DFT results

compound, symmetry, theory, volume [Å3/atom], lab value
lithium lead vanadium chloride LiPbVCl6, "P312, no. 149", r2SCAN+U, 24.6, -
radium actinium uranium oxide Ra2AcUO6, "Fm-3m, no. 225", r2SCAN+U, 19.3, -
Ba2AgZn3In4, P-4m2, r2SCAN, 25.9, -
Ba4PdBi, C2/c, r2SCAN, 47.6, -
Cu-Ag compound Cu3Ag, "C2/m, no. 12", r2SCAN, 13.0, -
calcium iridium nitride Ca3IrN3, "P6_3/m, no. 176", r2SCAN, 16.3, -
lanthanum tungsten oxide La2WO6, "P2/c, no. 13", r2SCAN, 14.3, "La2WO6 (Pmn21): volume = 15.04 Å³/atom (298 K, diffraction)"
Hf-Ti-Mn compound HfTiMn2, "P4/mmm, no. 123", r2SCAN, 16.4, -